Compound  Space group  Case  Method  Result  measured
LaMnGe  P4/nmm  -  DFT-r2SCAN  ΔE_f -0.68 eV atom⁻¹  -
Cs3TlF6  R-3c  -  DFT-PBEsol  D_calc 4.89 g/cm³  -
tetragonal Ti3Fe17  No. 140  -  DFT-r2SCAN  D_calc 6.90 g/cm³; energy above the convex hull of competing phases 305 meV atom⁻¹; cohesive energy E_c 4.46 eV atom⁻¹; DOS(E_F) 0.56 per eV per atom  -
orthorhombic SrCoO2  No. 62  -  r2SCAN+U  D_calc 5.40 g/cm³; energy above the convex hull of competing phases -19 meV atom⁻¹  -
monoclinic Sb2O2(SO4)  No. 5  -  DFT-PBE  magnetic moment per atom 0.00 μB per atom  -
orthorhombic K2SO4  No. 62  -  r2SCAN+rVV10  magnetic moment per atom 0.00 μB per atom  -
tetragonal CsLaW2O8  No. 126  -  DFT-HSE06  cell volume per atom 17.6 A^3/atom  -
tetragonal K2Ba4AuBi3  No. 139  -  DFT-HSE06  ΔE_f -0.86 eV atom⁻¹  -
monoclinic Li2MnSnS4  No. 7  -  DFT-PBE  ΔE_f -0.85 eV atom⁻¹  -
tetragonal KBa2InTe4  No. 121  -  DFT-PBE  cell volume per atom 37.8 A^3/atom  -
rhombohedral BaB2O4  No. 167  -  G₀W₀@r2SCAN, before the exciton  calculated E_g (G0W0, no excitonic correction) 7.49 eV  -
orthorhombic Sb2O3  No. 58  -  r2SCAN+rVV10  D_calc 5.57 g/cm³; cohesive energy E_c 4.25 eV atom⁻¹  Sb2O3 (phase not stated): density = 5.5 g/cm³, cohesive energy = 4.14 eV per atom (heats of formation)
NaMn4AsSe3  Pmm2  -  DFT-r2SCAN  D_calc 3.75 g/cm³; cohesive energy E_c 3.54 eV atom⁻¹  -
BaCu2Te2  I4/mmm  no spin  DFT-r2SCAN  calculated smallest direct band-gap energy E_g,dir 0.41 eV  -
monoclinic FeMoO4  No. 13  -  r2SCAN+U  magnetic moment per atom 0.00 μB per atom  -
VMnB2  Pmc21  -  DFT-r2SCAN  ΔE_f -0.64 eV atom⁻¹  -
Mn2TlSbTe  I4mm  -  DFT-r2SCAN  max. AM spin splitting 0.39 eV; avg. altermagnetic splitting ΔE_avg 0.163 eV; energy by which the lowest altermagnetic ordering is favored over its best non-AM competitor 3.1 meV per magnetic atom  -
orthorhombic SrGeO3  No. 63  -  DFT-HSE06  ΔE_f -2.33 eV atom⁻¹  -
orthorhombic NiFeScO4  No. 74  -  DFT-PBE  D_calc 4.79 g/cm³; energy above the convex hull of competing phases 54 meV atom⁻¹; cohesive energy E_c 5.66 eV atom⁻¹  -
monoclinic CrO2  No. 12  -  DFT-r2SCAN  cell volume per atom 9.7 A^3/atom  CrO2 (P42/mnm): volume = 9.50 Å³/atom (diffraction)
CsCe3Br10  Fm-3m  -  r2SCAN+U  shear modulus 14 GPa; Young's modulus 38 GPa  -
rhombohedral Ti2SnB  No. 166  -  DFT-r2SCAN  ΔE_f -0.56 eV atom⁻¹  -
orthorhombic K2Pd3S4  No. 69  -  DFT-HSE06  calculated smallest direct band-gap energy E_g,dir 2.17 eV  -
Rh2S3  Pbcn  no spin  DFT-PBE  cell volume per atom 15.9 A^3/atom  Rh2S3 (Pbcn): volume = 15.54 Å³/atom (diffraction)